Q: What does PBE give for a (001)-oriented surface of Hf₂ZrC₃ [Immm, no. 71] (film thickness 4.9 Å)?
A: The electronic DOS in a window of about ±0.2 eV centered on the Fermi energy is 0.508 states/eV per atom.

Q: What does LDA give for SnSi₃C₄ [P4̄3m, no. 215]?
A: The empirical-model Hv is 24.86 GPa, the polycrystalline longitudinal sound velocity is 9.562 km/s, the S-wave velocity of the polycrystalline material is 5.954 km/s and the θD from the mean sound velocity is 872.6 K.

Task: estimate the LDA result for a (100)-oriented surface of Al₂Cu [C2/m, no. 12] (film thickness 20.1 Å).
Answer: workfunction 4.4 eV

Q: What does PBE give for a Hf atom occupying a Ti lattice site (site 2 of 3) in TaTi₃Si₄ [Pmmm, no. 47] (16.7% Hf doping)?
A: The electronic DOS in a window of about ±0.4 eV centered on the Fermi energy is 0.568 states/eV per atom.

Task: estimate the RPBE result for a (100)-oriented surface of Li₂Bi₂Se₃S [Imm2, no. 44] (film thickness 14.0 Å).
Answer: E_vac − E_CBM 3.9 eV

Q: What does r²SCAN give for TiSn₃S₄Te₂Se₂ [Cm, no. 8] (remark: doubtful: it includes the strain energy of another functional's geometry)?
A: The excess enthalpy over a mechanical mixture of R3m TiSn₃S₄Te₄ and R3m TiSn₃S₄Se₄ is -7.775 meV per atom.

Q: What does r²SCAN give for the (001) surface of marcasite FeTe2 [Pnnm] (3.8 Å film) (remark: doubtful)?
A: The workfunction is 4.7 eV.

Q: What does PBEsol give for a neutral O vacancy (site 1 of 5) in LaAs3O9 [C2221] (26-atom cell)?
A: The average outward displacement of the defect's nearest neighbors is -0.271 Å and the largest displacement of a host atom is 0.585 Å.

Task: estimate the r2SCAN+D3(BJ) result for an atomically thin sheet of WMoSe₄ [Pmma, no. 51] (N = 2 layers).
Answer: cleavage energy 0.5 J/m2

Task: estimate the revPBE result for VReSi₄ [C2/m, no. 12].
Answer: electronic DOS in a window of about ±0.2 eV centered on the Fermi energy 0.146 states/eV per atom

Task: estimate the PBE result for Ge substituting for B in a sheet of BAs (1 in 16).
Answer: a-axis length 3.404 Å, vertical height h between the lowest and highest atoms 1.431 Å, mean dopant-site bond length (CN = 3) 2.454 Å and relative variation of the area per atom 0.798 %

Q: What does LDA give for an atomically thin sheet of orthorhombic GeSe (1L nanosheet)?
A: The ionization potential (IP) is 4.4 eV.
In experiments on GeSe (orthorhombic layered, Pnma), the ionisation energy is 5.48 eV (XPS).